First-principles data

Task: estimate the TASK result for rhombohedral GaAlO$_3$ (#160).
Answer: hole effective mass (harmonic mean over directions) 0.891 m0

Q: What does PBE give for tetragonal LiScCoH$_5$ (#129) (under biaxial strain of +3% in the (001) plane) (remark: without LO-TO splitting)?
A: The top zone-centre optical mode is 1782 1/cm.

Task: estimate the PBE result for In2CTe (R3m) (+0.75% uniaxial strain along [0001]).
Answer: V/N 25.6 Å3/atom

Q: What does PET-OMat-S+D3(BJ) (machine-learned potential) give for cubic Sr$_3$AsBi (#221) (P = 3 GPa)?
A: The V/N is 36.1 Å3/atom.

Task: estimate the r²SCAN+rVV10 result for TaV2ReS8 (P2/m) (on the lattice of TaW2ReS8).
Answer: DOS near E$_F$ (about ±0.4 eV) 0.566 states/eV per atom

Q: What does MACE-MPA-0 (machine-learned potential) give for CuAu-ordered Ga$_{0.5}$In$_{0.5}$P (P = 1.5 GPa) (remark: without LO-TO splitting)?
A: The top zone-centre optical mode is 333 1/cm.
Measurements on Ga0.5In0.5P (alloy, F-43m) at ambient pressure find a highest zone-centre phonon of 372 cm⁻¹ (infrared transmission).

Task: estimate the PBEsol result for Pb2TiSnO6 (Pmm2) (-1.5% biaxial strain in the (001) plane).
Answer: calculated lowest direct bandgap 2.121 eV

Q: What does CHGNet 0.3.0 (machine-learned potential) give for cubic Ag (#229)?
A: The V/N is 18.0 Å3/atom.
Experimentally, Ag (Fm-3m) has a volume of 16.87 Å³/atom (diffraction).

Q: What does PBEsol give for ZrMoSe2Te2 (Cm) (+1% uniaxial strain along [001])?
A: The DOS near E$_F$ (about ±0.2 eV) is 0.555 states/eV per atom.

Task: estimate the PBE result for orthorhombic VRu$_2$NiSi$_2$ (#26).
Answer: volumetric mass density 8.025 g/cc, average nearest-neighbor distance ⟨d$_{NN}$⟩ 2.447 Å, a 3.987 Å, unit-cell edge length b 7.585 Å, c-axis length 5.035 Å and average Ru-site bond length (4 nearest neighbors) 2.463 Å

Task: estimate the r2SCAN result for orthorhombic ordered Ba$_{0.5}$Sr$_{0.5}$ZrO$_3$ (#44) (uniaxially strained by +1.2% along [001]).
Answer: energy difference ΔE with respect to the unstrained lattice 1.475 meV atom⁻¹ and uniaxial stress (tension positive) 2.913 GPa

Task: estimate the LDA result for MoVTe2Se2 (P3m1) (+0.5% biaxial strain in the (0001) plane).
Answer: magnetic moment 0.12 μB per atom

Task: estimate the PBE+U result for orthorhombic ordered K$_{0.5}$Na$_{0.5}$Mn$_2$O$_4$ (#59).
Answer: V/N 13.5 Å3/atom

Q: What does SevenNet-0 (machine-learned potential) give for Fe3Co2Pd2 (R3m) (-2.4% uniaxial strain along [0001])?
A: The energy difference ΔE with respect to the unstrained lattice is 6.652 meV atom⁻¹ and the uniaxial stress (tension positive) is -6.510 GPa.

Task: estimate the PBEsol result for wurtzite InN (remark: doubtful).
Answer: polycrystalline shear modulus in the Voigt-Reuss-Hill approximation 52.63 GPa, Hill-averaged Young's modulus 139.9 GPa, single-crystal elastic constant C11 213.0 GPa, single-crystal elastic constant C12 109.7 GPa, single-crystal elastic constant C13 89.37 GPa and single-crystal elastic constant C33 223.3 GPa
In experiments on it, the C12 is 104 GPa (wurtzite, 300 K). In experiments on InN (P63mc), the C11 is 225 GPa (film, grazing-incidence inelastic x-ray scattering), the C13 is 108 GPa (film, grazing-incidence inelastic x-ray scattering) and the C33 is 265 GPa (film, grazing-incidence inelastic x-ray scattering).

Task: estimate the LDA result for monoclinic Sc$_2$AlN$_3$ (#15).
Answer: calculated bandgap energy 0.40 eV

Task: estimate the PBE result for Gd2EuO3 (Imm2).
Answer: V/N 19.9 Å3/atom

Task: estimate the PBE result for MgO (Pm-3n) (-3% biaxial strain in the (001) plane).
Answer: lowest zone-centre optic mode frequency (negative when imaginary) 170.0 1/cm and relative permittivity ε$_r$ (electronic contribution, averaged over directions) 2.585
Measurements on unstrained MgO (Fm-3m) find an electronic permittivity of 2.95 (table mostly at 300 K).

Q: What does PET-MAD-S 1.6 (machine-learned potential) give for orthorhombic TiNbN$_2$ (#25)?
A: The V/N is 10.3 Å3/atom.

Q: What does GFN1-xTB (tight binding) give for rhombohedral In$_2$As$_2$AlP$_5$ (#160)?
A: The compression modulus is 49 GPa.

Q: What does PBE give for monoclinic IrPt$_7$Ge$_2$Si$_6$ (#6)?
A: The calculated bandgap energy is 0.00 eV.

Q: What does LDA give for tetragonal NbN (#109)?
A: The calculated lowest direct bandgap is 0.572 eV.

Task: estimate the PBE result for NbMoO5 (Amm2) (on the lattice of VMoO5).
Answer: average nearest-neighbor distance ⟨d$_{NN}$⟩ 1.859 Å and average Nb-site bond length (6 nearest neighbors) 1.988 Å

Q: What does rev-vdW-DF2+U give for monoclinic CdMnSe$_2$ (#8)?
A: The largest local magnetic moment (spin contribution) is 4.501 μ_B.